[r2SCAN+rVV10] 2H-MoS2 (P63/mmc), neutral H interstitial, under +2.4% of biaxial strain in the (0001) plane, 24-atom cell: calculated widest gap near the Fermi level = 0.370 eV, calculated gap between filled and empty levels = 0.000 eV
[RPBE+D3] ordered GaTe0.25Se0.75 (P3m1), S replacing Se (site 2 of 3), site fraction 1/12 (remark: doubtful): calculated widest gap near the Fermi level = 0.729 eV
[HSE06] YScAlN3 (P3m1), Zn replacing Al, site fraction 1/4 (remark: doubtful: the moment doesn't fit the electron count, so bands are partly filled on this k-mesh): calculated widest gap near the Fermi level = 1.433 eV, calculated gap between filled and empty levels = 0.000 eV, net spin moment of the cell = 0.746 μB, largest spin moment on one atom = 0.079 μB
[PBE] In2Ga4P5As (Pm), neutral Ga antisite on the In site (next to 2 As and 2 P), supercell size: 24 atoms: calculated widest gap near the Fermi level = 0.868 eV, calculated gap between filled and empty levels = 0.868 eV
[r2SCANh] HfZrO4 (I41/a): calculated widest gap near the Fermi level = 5.748 eV, calculated gap between filled and empty levels = 5.748 eV
[PBEsol] Mg2ZnO3 (C2/m), -1% biaxial epitaxial strain on (11-20), i.e. {110} referred to the cubic parent cell: calculated widest gap near the Fermi level = 3.119 eV, calculated gap between filled and empty levels = 3.119 eV
[HSE03] NaLiTaNbO6 (R3), neutral interstitial O, supercell size: 40 atoms: calculated widest gap near the Fermi level = 4.205 eV, calculated gap between filled and empty levels = 4.205 eV
[revPBE] ordered GaP0.5As0.5 (P-4m2): calculated widest gap near the Fermi level = 1.063 eV, calculated gap between filled and empty levels = 1.063 eV [lab value: GaP0.5As0.5 (alloy, F-43m): band gap = 2.05 eV]
[r2SCANh] cubic CsI, neutral Cu interstitial, supercell size: 32 atoms: calculated widest gap near the Fermi level = 2.759 eV, calculated gap between filled and empty levels = 1.150 eV, net spin moment of the cell = 1 μB, largest spin moment on one atom = 0.233 μB [lab value: undoped CsI (CsCl type, Pm-3m): band gap = 6.1 eV]
[HSE06@PBE] GeSiN2O (Cm): calculated widest gap near the Fermi level = 4.791 eV, calculated gap between filled and empty levels = 4.791 eV
[SCAN] InGa4N5 (I-4), neutral N vacancy (next to 4 Ga), 30-atom cell: calculated widest gap near the Fermi level = 1.997 eV, calculated gap between filled and empty levels = 0.000 eV [lab value: InGa4N5 (alloy, P63mc): band gap = 2.66 eV (film, 45 nm, band-edge photoluminescence peak)]
[HSE06] GaAlNP (P3m1), under +0.8% of biaxial strain in the (0001) plane (remark: doubtful: the run may have ended in a false, metastable or unconverged electronic or spin state): calculated widest gap near the Fermi level = 0.240 eV, calculated gap between filled and empty levels = 0.240 eV
[mBJ] AlInN2 (R3m): calculated widest gap near the Fermi level = 1.738 eV, calculated gap between filled and empty levels = 1.738 eV [lab value: Al0.5In0.5N (alloy, wurtzite, P63mc): optical gap = 2.56 eV (film, sputtered on sapphire, degenerate n-type 10^20-10^21 cm-3, Burstein-Moss shifted)]
[PBEsol] NaBeAs (P63/mmc): calculated widest gap near the Fermi level = 1.245 eV, calculated gap between filled and empty levels = 1.245 eV
[PBE] Na3AsSe3 (P213), I replacing Se, site fraction 1/12: calculated widest gap near the Fermi level = 0.691 eV, calculated gap between filled and empty levels = 0.406 eV
[optB86b-vdW] ordered Si0.5Ge0.5 (Cm): calculated widest gap near the Fermi level = 0.549 eV, calculated gap between filled and empty levels = 0.549 eV [lab value: Si0.5Ge0.5 (alloy, amorphous): optical gap = 1.43 eV (film, hydrogenated a-Si,Ge:H, about 50 at.% Ge, magnetron sputtered, Tauc plot)]
[HSE06@PBE] In4Te2SeS (P3m1), neutral S vacancy, 32-atom cell: calculated widest gap near the Fermi level = 0.592 eV, calculated gap between filled and empty levels = 0.592 eV
[vdW-DF-cx] In2AlP2Sb (I-4m2), Pb replacing In, site fraction 1/10 (remark: doubtful): calculated widest gap near the Fermi level = 0.394 eV
[HSE06@PBE] BP (Imm2), -1.2% biaxial strain in the (110) plane: calculated widest gap near the Fermi level = 1.829 eV, calculated gap between filled and empty levels = 1.829 eV [lab value: unstrained BP (zinc blende, F-43m): band gap = 2.0 eV]
[PBEsol+D3(BJ)] CdZn5O6 (P3m1), neutral Li interstitial, supercell size: 36 atoms (remark: doubtful): calculated widest gap near the Fermi level = 0.204 eV
[PBEsol] HfGeSi4N8 (F-43m), O replacing N (next to 1 Hf and 3 Si), 12.5% O substitution: calculated widest gap near the Fermi level = 1.998 eV, calculated gap between filled and empty levels = 0.000 eV
[r2SCAN] Mg2ZnCd3O6 (Cm), Ag replacing Cd (site 2 of 3), site fraction 1/6: calculated widest gap near the Fermi level = 0.393 eV, calculated gap between filled and empty levels = 0.000 eV
[PBE+D3] BaSnO3 (Cmmm), neutral Ba vacancy, 30-atom simulation cell, -1.2% equibiaxial strain parallel to (110): calculated widest gap near the Fermi level = 0.304 eV, calculated gap between filled and empty levels = 0.000 eV [lab value: undoped BaSnO3 (perovskite, Pm-3m): band gap = 3.1 eV]
[r2SCAN] Ga5AlP3As3 (Pm), Te replacing As (site 2 of 3), site fraction 1/6: calculated widest gap near the Fermi level = 1.344 eV, calculated gap between filled and empty levels = 0.000 eV
[HSE06@PBE] Ge7Si3 (Cm), neutral Ge-on-Si antisite (site 2 of 3), 30-atom cell: calculated widest gap near the Fermi level = 1.002 eV, calculated gap between filled and empty levels = 1.002 eV
[HSE06@PBE] hexagonal La2O3: calculated widest gap near the Fermi level = 5.598 eV, calculated gap between filled and empty levels = 5.598 eV [lab value: band gap = 5.4 eV]
[PBE+D3(BJ)] Ga6Al2PAs7 (P3m1), Sn replacing Ga (site 6 of 6), site fraction 1/18: calculated widest gap near the Fermi level = 0.579 eV, calculated gap between filled and empty levels = 0.000 eV
[PBE] cubic perovskite KNiF3: calculated widest gap near the Fermi level = 1.515 eV, calculated gap between filled and empty levels = 1.515 eV [lab value: band gap = 6.2 eV (cubic perovskite, approximate value)]
[PBEsol] InGaAl2O6 (Cm): calculated widest gap near the Fermi level = 2.813 eV, calculated gap between filled and empty levels = 2.813 eV
[SCAN] Ag2InGaS4 (I-4), neutral In vacancy, 32-atom cell: calculated widest gap near the Fermi level = 1.098 eV, calculated gap between filled and empty levels = 0.000 eV
[vdW-DF] CaLa2SnO6 (R-3), In replacing Sn, site fraction 1/4: calculated widest gap near the Fermi level = 3.918 eV, calculated gap between filled and empty levels = 0.000 eV
[PBEsol] HfZrGe2O8 (I-4), neutral Li interstitial, supercell size: 24 atoms: calculated widest gap near the Fermi level = 3.793 eV, calculated gap between filled and empty levels = 0.000 eV